{"compound": "Rb2PbCd2Se4", "space_group": "C2/m", "system": "+2% uniaxial strain along [010]", "method": "TASK", "computed direct band gap [eV]": 3.013}
{"compound": "monoclinic Ag2Ga2STe3", "space_group": "#5", "system": "under an applied pressure of 4.5 GPa", "method": "DFT-HSE06", "computed direct band gap [eV]": 1.701}
{"compound": "LaYCN2O2", "space_group": "P3m1", "method": "DFT-r2SCAN", "computed direct band gap [eV]": 4.317}
{"compound": "rhombohedral indium lead chloride In2PbCl6", "space_group": "#146", "system": "at the lattice parameters of In2PbBr6", "method": "DFT-HSE06", "computed direct band gap [eV]": 3.955}
{"compound": "rhombohedral H4SnNCl3", "space_group": "#146", "system": "under an applied pressure of 4.5 GPa", "method": "HSE06+D3", "computed direct band gap [eV]": 1.397}
{"compound": "orthorhombic strontium hafnium oxide SrHfO3", "space_group": "#63", "system": "ε_biax = +1% in the (001) plane", "method": "DFT-HSE06", "computed direct band gap [eV]": 5.676, "experimental value": "SrHfO3 (Pnma): band gap 6.1 eV (film, spectroscopic ellipsometry)"}
{"compound": "CsLi2RhCl6", "space_group": "R-3", "method": "revTPSS", "computed direct band gap [eV]": 2.241}
{"compound": "Hg3Zn5S5Se3", "space_group": "P3m1", "system": "-2.4% biaxial strain in the (0001) plane", "method": "SCAN0", "computed direct band gap [eV]": 1.210}
{"compound": "rhombohedral indium gallium aluminum arsenide InGa3AlAs5", "space_group": "#160", "method": "DFT-HSE06", "computed direct band gap [eV]": 0.908}
{"compound": "trigonal SnSiC", "space_group": "#164", "method": "DFT-HSE06", "remark": "doubtful", "computed direct band gap [eV]": 0.350}
{"compound": "rhombohedral KNa2Au3SbP", "space_group": "#160", "system": "(0001) biaxial strain, ε∥ = +1.6%, ε⊥ = 0", "method": "SOGGA11-X", "computed direct band gap [eV]": 2.548}
{"compound": "AlPS4", "space_group": "I-4", "method": "DFT-PBEsol", "computed direct band gap [eV]": 2.467}